DFT results

tetragonal MnAu2 (I4/mmm), +1.5% (001) biaxial strain / PBEsol / mean atomic volume 16 Å3/atom
orthorhombic Cs2SnBr3I3 (Fmm2), strained +1.5% in shear between [001] and [010] / PBEsol / nearest-neighbor distance averaged over all atoms 2.998 Å / minimum distance from I to its nearest neighbors 2.847 Å / longest I bond length in the first coordination shell 2.858 Å
monoclinic ordered MoS1.75Se0.25 (Cm), under uniaxial strain of +1.5% in the [010] direction / PBEsol / calculated min. direct gap 1.344 eV
rhombohedral Zn3HgSeTe3 (R3m) / Stillinger-Weber (force field) (remark: without LO-TO splitting) / highest Γ-point phonon frequency 301 cm⁻¹
rhombohedral ScZnInO4 (R3m) / PBE / bulk modulus B_0 142 GPa
orthorhombic HfZrTiO6 (Imm2) / HSE06 / calculated bandgap 3.2 eV
GeSi3O8 (C2/m) / GW (G0W0 from PBE) / calculated bandgap 6.4 eV
hexagonal NbP (niobium phosphide) (P-6m2), -0.75% (10-10) biaxial strain / r2SCAN / calculated bandgap 0.0 eV; vs experimental value: unstrained NbP (I41md): band gap = 0 eV (a metal, no gap)
trigonal Y3AlIn2N6 (P31m) / PET-OMat-S (machine-learned potential) / wavenumber of the lowest-lying optical phonon at the Brillouin zone centre (negative if imaginary) 110.7 cm⁻¹
WMoCo6 (P-6m2), -2% uniaxial strain along [0001] / PBE / cell length a 5.128 Å / unit-cell parameter c 4.005 Å / crystal density 11.53 g/cc / nearest-neighbor distance averaged over all atoms 2.478 Å / minimum distance from Mo to its nearest neighbors 2.513 Å / longest Mo bond length in the first coordination shell 2.565 Å
orthorhombic ordered AlP0.75As0.25 (Amm2) / PET-OMAD-S+D3(BJ) (machine-learned potential) / shear modulus (VRH average) 40.20 GPa / VRH Young's modulus 103.9 GPa / Poisson's ratio (Hill) 0.292 / calculated Vickers hardness (empirical relation) 6.070 GPa / polycrystalline longitudinal elastic wave velocity v_l 6.998 km/s / transverse elastic wave velocity in the polycrystal 3.794 km/s
tetragonal ZrCrN2 (P4/mmm), +0.75% (001) biaxial strain / PBE / density of states within about 0.2 eV of the Fermi energy 0.384 states/eV per atom / ⟨v_F⟩ 5.351 10⁵ m/s / spin polarization ratio near the Fermi energy 29.13 % / largest local magnetic moment (spin contribution) 2.819 μ_B / strain energy per atom 1.921 meV/atom / mean in-plane normal stress in the tension-positive convention 3.725 GPa
CoNi2O3 (P-3m1) / PBE (remark: doubtful) / density of states within about 0.2 eV of the Fermi energy 0.752 states/eV per atom / spin polarization ratio near the Fermi energy -34.44 %
tetragonal Li2PbGa (P4/mmm), lattice fixed to that of Li2PbSn / PBE+D3 (remark: doubtful: the k-mesh, or the interpolation on it, may be too coarse) / density of states within about 0.2 eV of the Fermi energy 0.315 states/eV per atom / ⟨v_F⟩ 9.059 10⁵ m/s
orthorhombic TiNbCu2 (Pmm2), lattice fixed to that of TiVCu2 / PBE / density of states within about 0.2 eV of the Fermi energy 0.663 states/eV per atom / ⟨v_F⟩ 4.213 10⁵ m/s
B2 ScRu, +3% (111) biaxial strain / LDA / mean atomic volume 16 Å3/atom; vs experimental value: unstrained ScRu (Pm-3m): volume = 16.43 Å³/atom (diffraction)
Mo4AlS8 (F-43m) / WC (remark: doubtful: the smearing may have much effect on the result) / total magnetic moment per atom 0.1 μB per atom
Li2TaNbO6 (R3), +0.75% biaxial strain in the (0001) plane / PBE / strain perpendicular to the (0001) plane -0.203 %
orthorhombic CdMg3S2Se2 (Cmm2) / PBEsol / formation energy -1.1 eV atom⁻¹
hexagonal yttrium orthoaluminate, +1.5% (11-20) biaxial strain / vdW-DF-C09 / mean atomic volume 12 Å3/atom; vs experimental value: unstrained YAlO3 (P63/mmc): volume = 12.34 Å³/atom (diffraction)
trigonal Ga2AlAs2Sb (P3m1), under uniaxial strain of +1.5% in the [11-20] direction / r2SCAN / mean atomic volume 25 Å3/atom
face-centered cubic hafnium / PBEsol / bulk modulus B_0 109 GPa; vs experimental value: Hf (hcp, P63/mmc): bulk modulus = 109 GPa
rock-salt lanthanum monosulfide / r2SCAN / bulk modulus B_0 85 GPa; vs experimental value: bulk modulus = 83 GPa (fcc)
MgS (F-43m) / PBEsol / mean atomic volume 23 Å3/atom; vs experimental value: MgS (Fm-3m): volume = 17.61 Å³/atom (diffraction)
hexagonal ordered Sc0.5Al0.5N (P-6m2), lattice fixed to that of InAlN2 / LDA / calculated bandgap 1.6 eV
rhombohedral Mg2Zn2TeSe3 (R3m) / PBE / calculated min. direct gap 0.551 eV
trigonal Bi2SbSe3 (P3m1), +2% (0001) biaxial strain / PBE+D3(BJ) / cell length a 4.265 Å / unit-cell parameter c 21.94 Å / crystal density 7.462 g/cc / nearest-neighbor distance averaged over all atoms 2.927 Å / minimum distance from Bi to its nearest neighbors 2.888 Å / longest Bi bond length in the first coordination shell 3.088 Å
SnSi7C8 (Pm), +1.5% shear strain between [010] and [100] / GFN1-xTB (tight binding) / CBM effective mass 0.54 m₀
rhombohedral LiOsO3 (lithium osmate) (R-3c) / PBE / bulk modulus B_0 175 GPa
hexagonal CrWN2 (P-6m2) / PBE (remark: not the ground state) / formation energy -0.3 eV atom⁻¹
monoclinic CdZnCl2Br2 (Cm), +3% (100) biaxial strain / PET-MAD-S 1.6+D3(BJ) (machine-learned potential) / strain energy per atom 10.91 meV/atom / mean in-plane normal stress in the tension-positive convention 2.273 GPa
hexagonal ordered Si0.5Sn0.5 (P6_3/mmc) / PET-MAD-S 1.6 (machine-learned potential) / formation energy 0.5 eV atom⁻¹